First-principles data

r2SCAN gives AlSiCN (P3m1) (-1.2% biaxial strain in the (0001) plane) (remark: without LO-TO splitting) a highest optical phonon frequency at Γ of 829 cm-1.

vdW-DF3-opt2 predicts that tetragonal SrAg2GaS4 (I-42m, tetragonal) has a D(E) averaged from about 0.2 eV below to about 0.2 eV above E_F of 0.340 states/eV per atom.

PET-OMat-S (machine-learned potential) gives Lu3HfPd4 (Cm) (+0.8% uniaxial strain along [001]) an E(ε) − E(0) of 0.364 meV per atom and a uniaxial stress (+ tensile, − compressive) of 0.691 GPa.

r2SCAN gives monoclinic NaHgTe (C2/m, monoclinic) an average volume per atom of 33.6 Å³ per atom.

PBEsol predicts that tetragonal PdPt4Ag4 (I4/mmm, tetragonal) has a D(E) averaged from about 0.4 eV below to about 0.4 eV above E_F of 0.789 states/eV per atom, a G_VRH of 58.92 GPa, a modulus of elasticity (Hill average) of 160.6 GPa, an elastic tensor component C11 of 290.5 GPa, an elastic tensor component C12 of 121.8 GPa and an elastic tensor component C13 of 170.9 GPa.

HSE06 gives Cu2AlGaSe2Te2 (C2) an average bond length from Al to its 4 closest atoms of 2.518 Å and an average bond length from Ga to its 4 closest atoms of 2.536 Å.

Experiment gives MgLa (Pm-3m) a volume of 31.29 Å³/atom (diffraction). AM05 predicts that B2 MgLa (Pm-3m, cubic) has an average volume per atom of 30.0 Å³ per atom.

r2SCAN predicts that tetragonal In2AlGaS4 (I-42m, tetragonal) has a ΔH_f of -0.88 eV per atom.